HISS predicts that a (010)-oriented slab of GaNaK2As2 (~7 Å thick, outermost K replaced by Rb) has a computed minimum direct band gap of 1.191 eV.

DFT-r2SCAN gives As substituting for S (site 3 of 7) in TaW3S7Te in P3m1 (1 in 28) a density of states within about 0.4 eV of the Fermi energy of 0.275 states/eV per atom.

DFT-r2SCAN gives the (110) surface of BaCa3Ge2 in Pmc21 (8.6 Å film) an ionization energy of 2.41 eV.

DFT-PBEsol predicts that monoclinic ordered Al0.5Ga1.5Se2Te0.5S0.5 in Pm, monoclinic has an average electron effective mass of 0.35 mₑ.

DFT-HSE06 gives Nb2Mn3Pt in R-3m a density of states within about 0.4 eV of the Fermi energy of 0.635 states/eV per atom.

DFT-r2SCAN predicts that the (11-20) surface of Mg2InN in R-3m (6.4 Å film) has a density of states within about 0.2 eV of the Fermi energy of 0.191 states/eV per atom.

SCAN+rVV10 predicts that orthorhombic AgNi7B4 in Imma, orthorhombic (intermediate pair configuration) (remark: doubtful: it includes the strain energy of another functional's geometry) has a defect–defect interaction energy (negative if attractive) of -0.129 eV.

SCAN0 predicts that tetragonal ordered CdSe0.6Te0.4 in I-4m2, tetragonal has a computed largest spacing between adjacent energy levels near the Fermi level of 2.067 eV and a computed E_gap (HOMO-LUMO) of 2.067 eV. When CdSe0.6Te0.4 (hexagonal, P63mc) is measured, the band gap is 1.55 eV (film, optical absorption).

DFT-PBEsol predicts that famatinite In0.25Ga0.75As has a computed E_gap (HOMO-LUMO) of 0.138 eV.

DFT-r2SCAN predicts that neutral Ga on the Co site (Ga_Co) in hexagonal Ga9Co2Ba in P6/mmm, hexagonal (simulation box of 24 atoms) has an average nearest-neighbor outward relaxation at the defect site of 0.061 Å and a maximum atomic displacement in the host lattice of 0.146 Å.

DFT (LDA) gives the (010) surface plane of orthorhombic InNa5O4 in Pmmn, orthorhombic (thickness t = 3.8 Å) (remark: doubtful: it includes the strain energy of another functional's geometry) a surface formation energy of 0.87 J m-2.

rev-vdW-DF2 gives K4H4Se2Mo5O23 in C2 a computed largest spacing between adjacent energy levels near the Fermi level of 2.905 eV and a computed E_gap (HOMO-LUMO) of 2.905 eV.